Simulation summary

compound  space group  case  functional  cell volume per atom [Å^3/atom]  experiment
ordered Ga0.8Al0.2Sb  No. 119  -  PBE  30.0  -
SiGeO4  Cmmm  -1.5% uniaxial strain along [001]  rigid-ion Morse (force field)  8.8  -
Ti3GeO8  No. 8  -1.5% (100) biaxial strain  rigid-ion Morse (force field)  11.0  -
LaYAl2O6  R32  -  SevenNet-l3i5+D3(BJ) (machine-learned potential)  10.6  -
Ba2In2O5  Ima2  -1.5% uniaxial strain along [100]  PET-MAD-S 1.6 (machine-learned potential)  17.0  unstrained Ba2In2O5 (Ima2): volume 16.97 Å³/atom (diffraction)
intermetallic ScTa3Fe8  No. 156  ferromagnetic order  PBE  13.2  -
ordered In0.25Al0.75As  No. 8  uniaxially strained by -1% along [001]  SevenNet-l3i5+D3(BJ) (machine-learned potential)  24.1  -
MnCoB2  Amm2  -  PET-OMat-S (machine-learned potential)  8.0  -
Zn2SeTe  P3m1  -  PBEsol+D3  25.2  -
ordered Sc0.6In0.2Al0.2N  No. 107  +3% (110) biaxial strain  PET-MAD-S 1.6+D3(BJ) (machine-learned potential)  11.4  -
PbSiP2  No. 156  +0.8% (0001) biaxial strain  PBE+D3(BJ)  25.7  -
yttrium scandium indium nitride (YScIn2N4)  No. 8  -  optB88-vdW  13.2  -
Ge4N4OS  Cm  +2% uniaxial strain along [010]  SevenNet-0 (machine-learned potential)  15.2  -
ScYB4N6  No. 8  -  PET-OMAD-S (machine-learned potential)  8.1  -
ordered In0.5Ga0.5S  No. 187  -  PBE+D3(BJ)  23.7  -
yttrium scandium gallium nitride (YSc2Ga3N6)  No. 5  +1.5% (010) biaxial strain  PBEsol  11.2  -
Sc4GeTe7  P-3m1  -  LDA  27.7  -
In2Ga3P5  R3m  -  PET-OMat-S (machine-learned potential)  23.1  -
ordered PtSi0.25Ge0.75  No. 6  -0.5% (010) biaxial strain  MACE-MPA-0 (machine-learned potential)  16.3  -
intermetallic MoAl2  No. 123  -0.75% (001) biaxial strain  EAM (force field)  21.8  -
lanthanum yttrium oxide  No. 164  +0.8% (0001) biaxial strain  PET-OMAD-S (machine-learned potential)  14.8  -
intermetallic TiTaNb2  No. 47  -  PET-OMAD-S (machine-learned potential)  17.2  -
sodium tantalum niobium oxide (Na3TaNb2O9)  No. 164  +1% (0001) biaxial strain  PBE  12.7  -
PbCuO2  P4/nmm  -0.8% biaxial strain in the (001) plane  LDA  14.4  -